Computed values

tetragonal PbTiO3 [P4mm] by DFT-r2SCAN -> max. phonon frequency 878 cm⁻¹, highest LO phonon frequency at Γ 860 cm⁻¹, mean vibrational frequency 311 cm⁻¹, TD derived from the average phonon frequency 596 K, largest frequency gap in the phonon band structure 37 cm⁻¹, ZPE 57.8 meV atom⁻¹; vs measured: Debye temperature 337 K (polycrystal, calorimetric, specific heat)
Au3SnP7 [P21/m] by DFT-r2SCAN (remark: may be too low, without LO-TO splitting) -> max. phonon frequency 470 cm⁻¹
Y2OS2 [P21/c] by DFT-r2SCAN -> max. phonon frequency 518 cm⁻¹, mean vibrational frequency 240 cm⁻¹, TD derived from the average phonon frequency 460 K, largest frequency gap in the phonon band structure 58 cm⁻¹, ZPE 44.6 meV atom⁻¹, constant-volume specific heat (Cv, 298 K) 0.426 J/(g K)
Pb4Zr3TiO12 [P1] by DFT-r2SCAN -> max. phonon frequency 800 cm⁻¹, mean vibrational frequency 282 cm⁻¹, TD derived from the average phonon frequency 541 K, largest frequency gap in the phonon band structure 93 cm⁻¹, ZPE 52.4 meV atom⁻¹, constant-volume specific heat (Cv, 298 K) 0.308 J/(g K)
CuMnO3F [Imma] by r2SCAN+U (remark: has imaginary modes; may be too low, without LO-TO splitting) -> max. phonon frequency 746 cm⁻¹
SrSO4 [P21/c] by DFT-r2SCAN -> max. phonon frequency 1242 cm⁻¹, highest LO phonon frequency at Γ 1242 cm⁻¹, mean vibrational frequency 472 cm⁻¹, TD derived from the average phonon frequency 906 K, largest frequency gap in the phonon band structure 329 cm⁻¹, ZPE 87.9 meV atom⁻¹
KNaTiO3 [C2/c] by DFT-r2SCAN -> max. phonon frequency 866 cm⁻¹, highest LO phonon frequency at Γ 866 cm⁻¹, mean vibrational frequency 321 cm⁻¹, TD derived from the average phonon frequency 617 K, largest frequency gap in the phonon band structure 50 cm⁻¹, ZPE 59.8 meV atom⁻¹
Ca4Bi2O9 [P-3c1] by DFT-r2SCAN -> max. phonon frequency 611 cm⁻¹, highest LO phonon frequency at Γ 611 cm⁻¹, mean vibrational frequency 313 cm⁻¹, TD derived from the average phonon frequency 601 K, largest frequency gap in the phonon band structure 0 cm⁻¹, ZPE 58.3 meV atom⁻¹